PtNiSi2 [P4mm] | r2SCAN | volume: 13.1 Å³ per atom
K2NaAlF6 [Fm-3m], -0.75% biaxial strain in the (111) plane | PBEsol | volume: 13.3 Å³ per atom; vs experimental value: unstrained K2NaAlF6 (Fm-3m): volume = 13.36 Å³/atom (diffraction)
Li2CdZnF6 [R3], biaxially strained by -1% in the (11-20) plane | PBEsol | volume: 11.0 Å³ per atom
Al2PAs [R3m] | PBEsol | volume: 21.7 Å³ per atom
α-bismuth sesquioxide, biaxially strained by +1.5% in the (010) plane | CHGNet 0.3.0+D3(BJ) (machine-learned potential) (remark: doubtful: it relaxed to a cell whose proportions differ from the given one's by over 8%) | volume: 16.4 Å³ per atom; vs experimental value: unstrained Bi2O3 (P21/c): volume = 16.51 Å³/atom (diffraction)
GaBPAs [P3m1], biaxially strained by -2.4% in the (0001) plane | LDA | volume: 15.8 Å³ per atom
ScTaO2S2 [R-3m] | PBEsol | volume: 14.5 Å³ per atom
Cd4S2SeTe [R3m], +2% biaxial strain in the (0001) plane | Stillinger-Weber (force field) | volume: 28.4 Å³ per atom
beta-TaNO [P21/c], -3.6% uniaxial strain along [001] | CHGNet 0.3.0 (machine-learned potential) | volume: 10.8 Å³ per atom; vs experimental value: unstrained TaNO (P21/c): volume = 10.76 Å³/atom (diffraction)
PbRuO3 [I4/mcm] | SevenNet-l3i5 (machine-learned potential) | volume: 12.8 Å³ per atom
HgZnPI [Pmm2], biaxially strained by -2% in the (001) plane | PBEsol | volume: 27.5 Å³ per atom
LuAl3O6 [R3], biaxially strained by +1.5% in the (11-20) plane | SevenNet-l3i5 (machine-learned potential) | volume: 9.9 Å³ per atom
KLaSn2O6 [Fm-3m] | PBEsol | volume: 13.3 Å³ per atom
LiAg3Ir2O6 [C2/m], under uniaxial strain of -1% in the [010] direction | MACE-MPA-0 (machine-learned potential) | volume: 13.0 Å³ per atom; vs experimental value: unstrained LiAg3Ir2O6 (C2/m): volume = 12.60 Å³/atom (298 K, diffraction)
RbCoAs3O9 [P1] | PBE+U | volume: 16.1 Å³ per atom
YHfZr3AlN2 [P3m1] | SevenNet-0 (machine-learned potential) | volume: 18.2 Å³ per atom